First-principles data

| formula | symmetry | system | theory | average volume per atom [Å³ per atom] | measured |
|---|---|---|---|---|---|
| As2MgO6 | P-31m, #162 | under uniaxial strain of -1.6% in the [11-20] direction | TPSS | 10.2 | - |
| NNbSiW | Pmm2, #25 | - | r2SCAN | 13.2 | - |
| SrCaAl4O8 | Pm | - | PBEsol | 10.7 | - |
| GeSi | Imm2, #44 | biaxially strained by -2.4% in the (001) plane | LDA | 21.5 | - |
| LiO2 | Immm, #71 | - | HSE06 | 9.4 | LiO2 (Fm-3m): volume 8.59 Å³/atom (diffraction) |
| Sn2PbSi | P3m1 | - | BEEF-vdW | 34.6 | - |
| Pb3S2Se2Sn | R-3m, #166 | - | r2SCAN | 27.5 | - |
| SSeTeZn3 | Cm, #8 | - | MACE-MPA-0 (machine-learned potential) | 24.3 | - |
| AsLaO6Ra2 | Fm-3m, #225 | - | optB88-vdW | 15.6 | - |
| AuGaS2 | I-42d, #122 | - | HSEsol | 20.5 | - |
| Cu2HfSc2 | P-3m1, #164 | - | HSEsol | 19.0 | - |
| Be2Ge2P3Sb | C2, #5 | - | optB86b-vdW | 19.3 | - |
| ScAlO3 | R3c | - | r2SCAN+D3(BJ) | 9.7 | ScAlO3 (Pnma): volume 9.30 Å³/atom (diffraction) |
| CGe | P42/mnm, #136 | - | PBEsol | 12.5 | - |
| Ca4F4SSe | C2/m, #12 | - | LDA | 17.0 | - |
| double perovskite Br6Cs2NaSc | - | - | PBEsol | 33.2 | - |